Computed values

r2SCAN+SOC run on tetragonal Hf2WC3 in I4/mmm, tetragonal finished: volume = 11.6 Å³ per atom
SevenNet-l3i5 (machine-learned potential) run on PbAl2SnO6 in P-3m1 finished: volume = 12.5 Å³ per atom
PBEsol+D3 run on trigonal ordered Cd0.5Zn0.5S0.5Se0.5 in P3m1, trigonal, +1.5% biaxial strain in (0001), no Poisson relaxation finished: reciprocal of the direction-averaged inverse hole effective mass = 0.281 mₑ
PET-OMat-S (machine-learned potential) run on Mo4InSe8 in F-43m, -1.5% uniaxial strain along [110] finished: E_strained − E_unstrained = 1.551 meV atom⁻¹, σ (uniaxial, tension positive) = -1.467 GPa
PBEsol+D3 run on tetragonal ordered LiCl0.2Br0.8 in I4/mmm, tetragonal finished: E_form = -1.90 eV/atom
PET-OMAD-S (machine-learned potential) run on trigonal AgPd2Sb2 in P-3m1, trigonal, under an applied pressure of 2 GPa finished: volume = 19.2 Å³ per atom
SevenNet-0 (machine-learned potential) run on cubic ZrZn3 in Pm-3m, cubic finished: softest optical mode frequency at q = 0 (negative if unstable) = 92.99 cm⁻¹
rSCAN run on cubic MgAu4Sn in F-43m, cubic (remark: doubtful: it includes the strain energy of another functional's geometry) finished: E_form = -0.11 eV/atom
r²SCAN run on cubic ThB12 in Fm-3m, cubic finished: E_form = -0.26 eV/atom
MS2 run on tetragonal ordered Sc0.5In0.5N in P4/mmm, tetragonal, uniaxial [001] strain of +1.5% finished: computed VBM–CBM gap = 0.54 eV
GGA-PBE run on orthorhombic Ba3Ti2SnO9 in Pmm2, orthorhombic finished: reciprocal of the direction-averaged inverse hole effective mass = 1.130 mₑ
r²SCAN run on cubic Ba2BiSbO6 in Fm-3m, cubic finished: lattice constant a = 8.581 Å, D_calc = 7.373 g/cm3, average distance from each atom to its closest neighbor = 2.232 Å, shortest O–neighbor distance in the first coordination shell = 1.993 Å, d_max from O to its first coordination shell = 1.993 Å [experiment: a = 8.579 Å (diffraction)]
GGA-PBE run on orthorhombic La3Sn7 in Cmmm, orthorhombic (remark: doubtful: it includes the strain energy of another functional's geometry) finished: E_form = -0.60 eV/atom
GGA-PBEsol run on orthorhombic ZnSb, under an applied pressure of 6 GPa finished: lattice constant a = 5.964 Å, cell parameter along the b axis = 7.492 Å, lattice parameter c = 7.812 Å, D_calc = 7.123 g/cm3, average distance from each atom to its closest neighbor = 2.562 Å, shortest Sb–neighbor distance in the first coordination shell = 2.562 Å [experiment: ZnSb (Pbca): a = 6.218, b = 7.741, c = 8.115 Å (diffraction, on the paper's own axes); ZnSb (orthorhombic, Pbca) at ambient pressure: density 6.33 g/cm³ (298 K)]
vdW-DF2 run on tetragonal CuPt in P4/mmm, tetragonal, under an applied pressure of 1.5 GPa finished: volume = 15.2 Å³ per atom
vdW-DF-C09 run on ZrTiGe2 in Pmn21, on the lattice of ZrTiSi2 finished: computed VBM–CBM gap = 0.00 eV